DFT results

DFT-PBEsol gives orthorhombic MnFePtNi (Pmmm, orthorhombic) (+1.5% biaxial strain in the (001) plane) an atomic volume of 12 Å^3/atom.
HSE06+D3 gives triclinic C30H12O4 (P-1, triclinic) (at 2 GPa) a theoretical energy band gap of 1.9 eV. In the lab, C30H12O4 (P-1) shows an optical gap of 2.2 eV (film, UV-vis absorption onset).
MACE-MPA-0 (machine-learned potential) predicts that FeCdGe2As4 (I-4) (remark: without LO-TO splitting) has a highest phonon wavenumber at q = 0 (without LO–TO splitting) of 233 cm⁻¹.
DFT-HSE06 gives SrSn3Ti4O12 (Amm2) a theoretical lowest direct band-gap energy E_dir of 2.378 eV.
DFT-r2SCAN predicts that monoclinic Ta7W (C2/m, monoclinic) (+2.25% shear strain between [010] and [001]) has a DOS near EF (about ±0.2 eV) of 1.080 states/eV per atom, an energy relative to the unstrained structure of 2.018 meV atom⁻¹ and a shear stress component of 1.592 GPa.
DFT-PBEsol gives hexagonal HfNb2AlC2 (P63/mmc, hexagonal) a theoretical energy band gap of 0.0 eV.
DFT-r2SCAN gives ZrMoSi (P-62m) an E_f of -0.7 eV/atom.
DFT-PBEsol gives monoclinic ordered Mg0.5Hg0.5S (Cm, monoclinic) an atomic volume of 24 Å^3/atom.
DFT-PBEsol predicts that tetragonal FeCo2Ge (P4/mmm, tetragonal) (+0.8% biaxial strain in the (001) plane) has a lattice parameter along the a axis of 3.962 angstrom, a c-axis lattice parameter of 2.895 angstrom, a D_calc of 9.002 g/cc, a mean nearest-neighbor separation of 2.453 angstrom, a distance from germanium to the closest atom in its first coordination shell of 2.453 angstrom and a maximum first-shell Ge–neighbour separation r_max of 2.453 angstrom.
DFT-r2SCAN predicts that trigonal Ba2AlGaSn2H2 (P3m1, trigonal) (+0.75% uniaxial strain along [0001]) has a mean transverse normal strain of -0.112 %.
WC gives Pd2Al3 (P63/mmc) a DOS near EF (about ±0.2 eV) of 0.409 states/eV per atom.
DFT (LDA) gives monoclinic FeCu2Co2Pt4 (Cm, monoclinic) a theoretical energy band gap of 0.0 eV.
DFT-HSE06 gives tetragonal Pb2Mg2SSe3 (P4mm, tetragonal) (+1.5% biaxial strain in the (110) plane) an εzz (z normal to the (110) plane) of -0.383 %.
DFT-HSE06 gives tetragonal Hf2Co2Ag (P4/mbm, tetragonal) an atomic volume of 16 Å^3/atom.
DFT-r2SCAN gives tetragonal Pt8Cu (I4/mmm, tetragonal) (on the lattice of Rh8Cu) a bulk modulus B0 of 422 GPa.
WC gives Ga4PAsSb2 (Amm2) (at 0.5 GPa) an atomic volume of 25 Å^3/atom.
DFT-r2SCAN predicts that tetragonal CsHBr2 (I4/mcm, tetragonal) has an electron effective mass of 0.38 m_0.
DFT-PBEsol predicts that orthorhombic Rh2Ni3 (Immm, orthorhombic) has a lattice parameter along the a axis of 2.601 angstrom, a cell parameter along the b axis of 3.510 angstrom, a c-axis lattice parameter of 12.81 angstrom, a D_calc of 10.84 g/cc, a mean nearest-neighbor separation of 2.519 angstrom and a distance from nickel to the closest atom in its first coordination shell of 2.508 angstrom.
MACE-MPA-0 (machine-learned potential) predicts that hexagonal YNi2In (P63/mmc, hexagonal) has a bulk modulus B0 of 75 GPa.
DFT (LDA) predicts that Cu3IrGa8 (Pm-3m) (remark: doubtful) has a DOS near EF (about ±0.4 eV) of 0.374 states/eV per atom.
DFT-PBEsol gives orthorhombic Cu2In3Bi (Fmm2, orthorhombic) an atomic volume of 20 Å^3/atom.
r²SCAN+D3(BJ) predicts that PdO2F2 (P-1) (at 0.5 GPa) has an atomic volume of 12 Å^3/atom.
r²SCAN+rVV10 gives Sn2H2Cl4 (P21/c) an atomic volume of 25 Å^3/atom.
DFT-PBEsol gives monoclinic Y2Si2O7 (P21/m, monoclinic) an E_f of -3.3 eV/atom.
DFT-PBEsol gives orthorhombic Al8SiCN4S2 (Amm2, orthorhombic) a DOS near EF (about ±0.4 eV) of 0.133 states/eV per atom.
MACE-MPA-0+D3(BJ) (machine-learned potential) gives Al2Ge2O7 (C2/m) (at 9 GPa) a G_Hill of 83.75 GPa, a Young's modulus (Voigt–Reuss–Hill average) of 221.2 GPa, a νH of 0.321, an isotropic aggregate VP of 8.355 km s⁻¹, a speed of sound (shear waves, polycrystal) of 4.294 km s⁻¹ and an elastic Debye temperature θD of 657.1 K.
PET-OMat-S (machine-learned potential) gives orthorhombic Ta4V2Ge5 (Ibam, orthorhombic) a G_Hill of 88.19 GPa, a Young's modulus (Voigt–Reuss–Hill average) of 227.0 GPa, a νH of 0.287, an isotropic aggregate VP of 5.083 km s⁻¹, a speed of sound (shear waves, polycrystal) of 2.779 km s⁻¹ and an elastic Debye temperature θD of 368.3 K.
DFT-HSE06 gives orthorhombic TaMoIrRh (Pmmm, orthorhombic) a theoretical energy band gap of 0.0 eV.
PET-OMAD-S (machine-learned potential) gives Ti8W (I4/mmm) an atomic volume of 16 Å^3/atom.
rSCAN predicts that rhombohedral Cr3Se4 (R-3, rhombohedral) (remark: doubtful: the average over energy may be far from the value at the Fermi level itself, and can even change the other way) has a DOS near EF (about ±0.4 eV) of 0.701 states/eV per atom.
r²SCAN+rVV10 gives 2H-WTe2 (P63/mmc, hexagonal) (at 4 GPa) a lattice parameter along the a axis of 3.486 angstrom, a c-axis lattice parameter of 13.59 angstrom, a D_calc of 10.19 g/cc, a mean nearest-neighbor separation of 2.707 angstrom, a distance from tungsten to the closest atom in its first coordination shell of 2.707 angstrom and a maximum first-shell W–neighbour separation r_max of 2.707 angstrom. In the lab, WTe2 (orthorhombic, Pmn21) at ambient pressure shows a density of 9.43 g/cm³ (298 K).
PET-OMAD-S (machine-learned potential) gives orthorhombic MgRh4Ga3 (Cmmm, orthorhombic) an E_f of -0.7 eV/atom.